Al10CoCuW4 (No. 47), Ge_Al defect (next to 6 Al, 1 Co, 1 Cu and 4 W), 5% Ge; HSEsol; density of electronic states g(E) within roughly 0.4 eV on either side of the Fermi level: 0.137 states/eV per atom; spin polarization near the Fermi level: -10.35 %; net spin magnetic moment per cell: 3.862 μ_B; highest spin magnetic moment among all atomic sites: 1.894 μ_B
dicesium uranium hexabromide(111) (No. 225), 6.4 Å film; HISS; electron affinity χ: 2.9 eV
CaFeGe2Mn(100) (No. 119), 7.7 Å film; DFT (r2SCAN); magnetization M: 0.9 Bohr magnetons per atom
CdGaPd4 (No. 1); DFT (r2SCAN); V/N: 16 Å³/atom
Ti4Fe5Al (P4/mmm); DFT (r2SCAN); density of electronic states g(E) within roughly 0.2 eV on either side of the Fermi level: 0.303 states/eV per atom
Rh2CoAl (Fm-3m); DFT (PBEsol); E_f: -0.4 eV atom⁻¹
Ag2Cu2O6Te(010) (No. 12), 8.8 Å film; DFT (r2SCAN) (remark: not the ground state); specific surface energy: 1.0 J m-2
δ′-niobium mononitride; hybrid DFT (HSE06); density of electronic states g(E) within roughly 0.4 eV on either side of the Fermi level: 0.142 states/eV per atom
Cu2MgPd9 (No. 123), neutral V_Cu defect, 48-atom cell; hybrid DFT (HSE06); density of electronic states g(E) within roughly 0.4 eV on either side of the Fermi level: 0.663 states/eV per atom
AgTi2 (No. 139), Si_Ag defect, 1 in 9; DFT (PBEsol); energy of substitution: -0.6 eV
Ba2O8Sn3(110) (No. 12), 11.4 Å film; optPBE-vdW (remark: doubtful: it includes the strain energy of another functional's geometry); specific surface energy: 0.9 J m-2
Ni5Sn (Cmmm), (100) surface, 5.5 Å film; MACE-MPA-0 (machine-learned potential); specific surface energy: 2.0 J m-2
Ag3AlCa2Sn4 (No. 115), neutral V_Ag defect (5-fold site), 30-atom cell, from the pure elements; DFT (r2SCAN); defect formation energy: 0.3 eV
MnB2 (P6/mmm), neutral Mn vacancy, 24-atom cell, Mn-rich; DFT (PBEsol); defect formation energy: 1.5 eV
Al2Se4Sr (No. 66), Ge_Al defect, 1 in 16; MACE-MPA-0 (machine-learned potential); energy of substitution: 2.1 eV
wolframite nickel(II) tungstate, As_O defect (next to 2 Ni and 1 W), 1 in 16; r2SCAN+rVV10 (remark: not the ground state); computed largest Eg near the Fermi energy: 0.502 eV; computed gap between the highest occupied and lowest unoccupied levels: 0.502 eV; vs lab value: undoped NiWO4 (monoclinic wolframite, P2/c): band gap = 3.0 eV (powder, 300 K, optical absorption)
Cd6NiPtAu4 (I4/mmm); MS0 (remark: doubtful: it includes the strain energy of another functional's geometry); E_f: -0.1 eV atom⁻¹
Ga3InSe3Te (No. 1), neutral V_Ga defect (site 1 of 6), 32-atom cell, from the pure elements; r2SCAN+D3(BJ) (remark: doubtful); defect formation energy: 2.1 eV
Ti5O9 (P-1), Mg substituting for Ti (site 1 of 6), 1 in 10; hybrid DFT (HSE06); density of electronic states g(E) within roughly 0.4 eV on either side of the Fermi level: 0.110 states/eV per atom; spin polarization near the Fermi level: 64.40 %; net spin magnetic moment per cell: 2 μ_B; highest spin magnetic moment among all atomic sites: 0.446 μ_B
CoDyGa5 (No. 123), neutral V_Ga defect (12-fold site), 28-atom cell; DFT (PBEsol); average outward breathing displacement of the defect's nearest neighbours: -0.028 Å; maximum atomic displacement in the host lattice: 0.051 Å
PtSe4Te (No. 12); EV93; density of electronic states g(E) within roughly 0.2 eV on either side of the Fermi level: 0.353 states/eV per atom
AlGa2N3 (No. 115), neutral V_Ga defect (site 2 of 3), 48-atom cell; hybrid DFT (HSE06); computed largest Eg near the Fermi energy: 1.582 eV; computed gap between the highest occupied and lowest unoccupied levels: 0.000 eV; net spin magnetic moment per cell: 1 μ_B; highest spin magnetic moment among all atomic sites: 0.213 μ_B; vs lab value: AlGa2N3 (alloy, P63mc): band gap = 4.09 eV (film, photoluminescence peak)
AsLuPd (No. 157), Au_Pd defect, 1 in 9; DFT (r2SCAN); energy of substitution: 1.2 eV
S3Se5Sn3Ti (No. 6), atomically thin sheet, 1 layer; rVV10; E_f: -0.4 eV atom⁻¹